Calculated properties

Crystal; Symmetry; experiment; Method; Theoretical band gap E_g [eV]
PtO2N2Cl6; P2_1/c, monoclinic; -; r2SCAN+rVV10; 1.52
Hf4Ge5Sb3; P4mm, tetragonal; -; DFT-r2SCAN; 0.00
Ce(NH2)N; P21/m; -; DFT-HSE06; 2.59
Be2MgN2; P-3m1, trigonal; -; DFT-HSE06; 5.40
Cd2Ir4B3; P-3m1, trigonal; -; r2SCAN+rVV10; 0.00
PbCdAs4P10; Pnma, orthorhombic; -; DFT-HSE06; 1.97
Lu2Se3; Fddd; -; DFT-HSE06; 1.97
SnGd2I2; P-3m1, trigonal; -; r2SCAN+rVV10; 0.12
Ca2BF7; C2/m, monoclinic; -; DFT-HSE06; 9.26
Ce3LiN3Te2; R3m, rhombohedral; -; DFT-HSE06; 1.01
TaBiBa2O6; R-3, rhombohedral; TaBiBa2O6 (R-3): band gap = 3.2 eV (film, 40 nm, optical absorption); TASK; 3.54
Th3CN2; Immm, orthorhombic; -; DFT-r2SCAN; 0.00